Simulation summary

## La2TlIn (P4/mmm)
HSE06 results
theoretical band gap Eg: 0.00 eV

## K2NaInSb2 (Cmce)
HSE06 results
theoretical band gap Eg: 1.19 eV

## SnO2 (P-3m1)
HSE06 results
theoretical band gap Eg: 3.81 eV
lab value: SnO2 (P42/mnm): band gap = 3.7 eV (n-type)

## PbCuAsO4 (P-1)
DD-r2SCANH with spin-orbit coupling results
theoretical band gap Eg: 3.85 eV

## Li4CaP2 (R-3m)
HSE06 results
theoretical band gap Eg: 1.74 eV

## AuSeO3 (P-1)
an optimally tuned hybrid with spin-orbit coupling results
theoretical band gap Eg: 3.34 eV

## SrTi(PO4)2 (C2/c)
HSE06 results
theoretical band gap Eg: 4.56 eV
lab value: SrTi(PO4)2 (phase not stated): optical gap = 3.6 eV (UV absorption edge, UV-Vis absorption)

## Li2Co3NbO8 (P4332)
HSE06 results
theoretical band gap Eg: 3.93 eV

## CoIn3 (P42/mnm)
r2SCAN+rVV10 results
theoretical band gap Eg: 0.00 eV

## orthorhombic YF3
HSE06 results
theoretical band gap Eg: 10.26 eV

## Sr3GaP3 (Cmce)
r2SCAN results
theoretical band gap Eg: 1.03 eV

## SrCu2As2 (I4/mmm)
r2SCANh results
theoretical band gap Eg: 0.00 eV
lab value: band gap = 0 eV (a metal, no gap)

## kotulskite (PdTe) (P63/mmc)
r2SCAN+rVV10 results
theoretical band gap Eg: 0.00 eV
lab value: band gap = 0 eV (NiAs type, a metal, no gap)

## HoScO3 (Pnma)
an optimally tuned hybrid results
remark: 4f levels left out
theoretical band gap Eg: 7.17 eV
lab value: HoScO3 (Pnma): band gap = 5.95 eV (film, ellipsometry)

## ordered In0.75Al0.25P (P-43m)
HSEsol results
theoretical band gap Eg: 2.08 eV
lab value: In0.75Al0.25P (alloy, P63mc): band gap = 2.05 eV (nanostructure, 300 K, cathodoluminescence)

## NdPtAl (Pnma)
r2SCAN results
remark: 4f levels left out
theoretical band gap Eg: 0.00 eV

## Ge15TcTe8Se8 (P1)
r2SCAN results
theoretical band gap Eg: 0.49 eV

## Zn2SiTe4 (I-4)
HSE06 results
theoretical band gap Eg: 1.74 eV

## Mg2HgSe3 (Cmc21)
G0W0 with spin-orbit coupling results
theoretical band gap Eg: 2.76 eV

## Bi14Te13S8 (R3)
HSE06 results
theoretical band gap Eg: 0.79 eV

## SrLaAuS3 (Cmcm)
HSE06 results
theoretical band gap Eg: 2.54 eV

## Ga2AlN3 (Cmc21)
HSE06 results
theoretical band gap Eg: 4.02 eV
lab value: Ga2AlN3 (alloy, P63mc): band gap = 4.09 eV (film, photoluminescence peak)

## alpha-SrCN2
evGW0 results
theoretical band gap Eg: 6.28 eV

## Zn3Ta2O8 (C2/c)
QSGW results
theoretical band gap Eg: 7.14 eV
lab value: band gap = 4.5 eV (powder, UV-Vis diffuse reflectance)

## Sm3Ni3Sb4 (I-43d)
r2SCAN results
remark: 4f levels left out
theoretical band gap Eg: 0.00 eV

## NbNiAs (Pnma)
r2SCAN results
theoretical band gap Eg: 0.00 eV

## B1 PbTe
HSEsol results
theoretical band gap Eg: 1.03 eV
lab value: band gap = 0.31 eV (direct)

## AgGe2As3 (Cc)
HSE06 results
theoretical band gap Eg: 0.00 eV

## TlBiS2 (R-3m)
r2SCAN+rVV10 results
theoretical band gap Eg: 0.60 eV
lab value: band gap = 0.4 eV

## Mg6VO8 (Fm-3m)
r2SCANh results
theoretical band gap Eg: 2.10 eV

## Fe5Ir3 (Cmmm)
OFR2 results
theoretical band gap Eg: 0.00 eV

## Mg2(BO3)F (Pnma)
HSE06 results
theoretical band gap Eg: 6.54 eV